Computed values

Ru4PbSi3 (R3) was studied in PET-OMAD-S (machine-learned potential), where its isotropic shear modulus μ (Hill approximation) equals 75.95 GPa, its Hill-averaged Young's modulus equals 199.7 GPa, its C11 equals 297.8 GPa, its C12 equals 134.4 GPa, its C13 equals 122.2 GPa and its C33 equals 266.7 GPa.
BaGaGeH (P3m1) was studied in r2SCAN, where its formation energy per atom equals -0.6 eV per atom.
InN (under biaxial strain of +1.2% in the (0001) plane) was studied in GFN1-xTB (tight binding), where its total energy per atom referenced to zero strain equals 2.065 meV per atom and its direction-averaged in-plane stress σ_ip (positive for tension) equals 1.551 GPa.
Within r2SCAN, ordered InP0.5Sb0.5 (P-4m2) is found to have an incompressibility of 53 GPa.
Within PBE+D3(BJ), SnTi2S6 (P-3m1) is found to have a C44 of 13.30 GPa.
CrN (I4/mmm) (under uniaxial strain of +1% in the [001] direction) was studied in PBEsol, where its average volume per atom equals 9 Å³/atom. Experimentally, unstrained CrN (Fm-3m) has a volume of 8.92 Å³/atom (diffraction).
Within PET-OMat-S (machine-learned potential), InGa2P3 (I-4m2) (using the InGa2As3 cell parameters) is found to have an isotropic shear modulus μ (Hill approximation) of 35.61 GPa, a Hill-averaged Young's modulus of 79.94 GPa, a C11 of 86.35 GPa, a C12 of 2.46 GPa, a C13 of 17.05 GPa and a C33 of 71.89 GPa.
Within PBEsol, CaCl2-type CaBr2 (Pnnm) (under uniaxial strain of +0.5% in the [010] direction) is found to have an average volume per atom of 32 Å³/atom. Measurements on unstrained CaBr2 (Pnnm) find a volume of 32.74 Å³/atom (diffraction).
Li4CTe6O (P-62m) was studied in MACE-MPA-0 (machine-learned potential), where its lowest q = 0 optical phonon frequency ν_opt (minus sign if imaginary) equals -124.0 cm^-1.
Within r2SCAN, ordered Sn0.25Si0.75O2 (C2/m) is found to have a calculated E_gap of 3.8 eV.
GaAlNAs (Pmm2) (on the lattice of GaAlNP) was studied in AM05, where its electronic density of states near the Fermi level (within about 0.2 eV) equals 0.156 states/eV per atom and its average electron speed at the Fermi level equals 3.863 10⁵ m/s.
SrZrO3 (Imma) (under biaxial strain of -2.4% in the (001) plane) was studied in PBE, where its average volume per atom equals 14 Å³/atom. Experiment gives unstrained SrZrO3 (Pnma) a volume of 13.79 Å³/atom (diffraction).
Te-I was studied in r²SCAN+D4, where its lowest q = 0 optical phonon frequency ν_opt (minus sign if imaginary) equals 86.39 cm^-1.
Within rigid-ion Morse (force field), ordered Sn0.5Si0.5O2 (P2) (under uniaxial strain of +3% in the [100] direction) is found to have a total energy per atom referenced to zero strain of 2.487 meV per atom and an axial stress under uniaxial loading (tensile positive) of 1.863 GPa.
Within PBEsol, InGa3Al2N6 (Cm) (+1% biaxial strain in the (001) plane) (remark: doubtful) is found to have a hole eff. mass (directional harmonic avg.) of 0.586 m_e.
Within PBEsol, ScInGa2O6 (P-3m1) (-3% biaxial strain in the (10-10) plane, other dimensions held) is found to have a lowest q = 0 optical phonon frequency ν_opt (minus sign if imaginary) of 96.28 cm^-1, a relative permittivity ε_r (electronic contribution, averaged over directions) of 4.371 and a long-wavelength index of refraction (isotropic average) of 2.091.
VOF3 (P41) was studied in LDA+U (remark: doubtful: it includes the strain energy of another functional's geometry), where its energy relative to the Pnc2 phase equals -95.38 meV per atom.
Within PBE, a sheet of SnSSe is found to have a calculated minimum direct band gap of 1.380 eV.
Al2Ga4P3As3 (P1) (under uniaxial strain of -2% in the [010] direction) was studied in r²SCAN+D3(BJ)-ATM, where its average volume per atom equals 21 Å³/atom.
Within SevenNet-0 (machine-learned potential), ordered MgS0.5Te0.5 (P3m1) (under biaxial strain of -2% in the (0001) plane) is found to have an average volume per atom of 28 Å³/atom.
Within PBEsol, TaWC2 (P4/mmm) is found to have an average volume per atom of 11 Å³/atom.
Within TPSS, SnGe2O6 (C2) is found to have an average volume per atom of 16 Å³/atom.
Within PBEsol, zinc-blende AlAs (F-43m) is found to have an ε(0) of 12. Measurements on it find a static permittivity of 10.1 (zincblende, 298 K).
Within GW (G₀W₀@LDA), Cs2PdC2 (P-3m1) is found to have a calculated minimum direct band gap of 2.352 eV.
Within r2SCAN, ordered PbSe0.5Te0.5 (P4/mmm) is found to have a calculated E_gap of 0.4 eV. As measured, PbSe0.5Te0.5 (alloy, Fm-3m) has a band gap of 0.3 eV (300 K, optical gap).
Within PBE, A-type La2O3 is found to have an isotropic shear modulus μ (Hill approximation) of 36.78 GPa, a Hill-averaged Young's modulus of 99.66 GPa, a C11 of 197.4 GPa, a C12 of 118.5 GPa and a C13 of 78.03 GPa.
eta2-AlCu (C2/m) (under biaxial strain of +2.4% in the (001) plane) was studied in LDA, where its length of lattice vector a equals 12.13 Å, its lattice constant b equals 4.120 Å, its length of lattice vector c equals 6.751 Å, its crystal density equals 5.506 g/cm³, its ⟨d_NN⟩ equals 2.451 Å and its shortest Al–neighbor distance in the first coordination shell equals 2.379 Å. In the lab, unstrained AlCu (η, C2/m) shows a density of 5.31 g/cm³.
ordered In2S1.5Te1.5 (C2/m) was studied in PBE+D3(BJ), where its electronic density of states near the Fermi level (within about 0.2 eV) equals 0.170 states/eV per atom.
MgHgW2O8 (P2) was studied in PBE (remark: doubtful), where its hole eff. mass (directional harmonic avg.) equals 2.353 m_e.
Within WC, CsCl-type CoAl is found to have an average volume per atom of 11 Å³/atom.
ordered Hg0.375Zn0.625S (Pm) was studied in LDA, where its average volume per atom equals 21 Å³/atom.
2H-WTe2 (under biaxial strain of +1.6% in the (0001) plane) was studied in HSE06@PBE, where its calculated E_gap equals 1.1 eV. Experiment gives WTe2 (1T', 6-layer polytype) a band gap of 0.06 eV (quantum spin Hall monolayer on bilayer graphene/6H-SiC, scanning tunneling spectroscopy).